Crystal; Space group; Case; Theory; Remark; Volume [Å³ per atom]; lab value
ZrTaNb4N6; C2/m, No. 12; -; r2SCAN; -; 11; -
SnAl7; P4/mmm, No. 123; -; PET-OMAD-S (machine-learned potential); -; 18; -
W3MoS2Se6; P3m1, No. 156; -2.4% axial strain in the [11-20] direction; PBE+D3(BJ); -; 19; -
CuTiO2; R-3m, No. 166; -; PBEsol; -; 11; -
KCr3TaO9; Pmn21; -; PBE+U; -; 13; -
In2AlN3; P3m1, No. 156; -; LDA; -; 13; -
GdFe2Si2; I4/mmm, No. 139; -; PET-OMat-S (machine-learned potential); -; 15; -
BAlAsSb; R3m, No. 160; -; PET-OMat-S (machine-learned potential); -; 21; -
fluorite-type Al2Cu; -; -; EAM (force field); -; 15; Al2Cu (I4/mcm): volume 14.96 Å³/atom (diffraction)
CdZn2Se3; P3m1, No. 156; +1.5% axial strain in the [11-20] direction; r2SCAN; -; 25; -
Sr2HfZrO6; P21/c, No. 14; (001) biaxial strain, ε = +2.4%; MACE-MPA-0 (machine-learned potential); -; 15; -
rhombohedral BaTiO3; R3m; -; PBEsol+U; doubtful; 13; volume 12.85 Å³/atom (diffraction)
LiMg2Zn; Fm-3m, No. 225; -; MACE-MPA-0 (machine-learned potential); -; 18; -
AuLi3; Pm-3m, No. 221; -; PET-OMAD-S (machine-learned potential); -; 15; AuLi3 (Fm-3m): volume 15.64 Å³/atom (diffraction)
Cd3ZnSSe3; Cm, No. 8; -; PBEsol; -; 26; -
Cs2PtC2; P-3m1, No. 164; +4.5% axial strain in the [0001] direction; PET-OMat-S (machine-learned potential); -; 31; unstrained Cs2PtC2 (P-3m1): volume 28.71 Å³/atom (diffraction)
fcc copper; -; -; LDA; -; 11; volume 11.50 Å³/atom (diffraction)
TiFeO3; Cmcm, No. 63; -; MACE-MPA-0 (machine-learned potential); -; 10; TiFeO3 (R-3): volume 10.53 Å³/atom (diffraction)
Pd6Ge2Si; P-6, No. 174; (0001) biaxial strain, ε = +0.5%; MACE-MPA-0 (machine-learned potential); -; 15; -
WTiO4; Cmmm, No. 65; (001) biaxial strain, ε = +0.75%; PBEsol; -; 11; -
AlB2-type hafnium diboride; -; (0001) biaxial strain, ε = +1.6%; LDA; -; 10; unstrained HfB2 (P6/mmm): volume 9.90 Å³/atom (diffraction)
wolframite-type indium tantalate; -; -; SevenNet-0 (machine-learned potential); -; 13; volume 11.98 Å³/atom (diffraction)
ZrPb3; I4/mmm, No. 139; -; SevenNet-l3i5 (machine-learned potential); -; 27; -
Sn3Ge3Si4; Imm2; +3.6% biaxial strain in the (100) plane; PBE; -; 27; -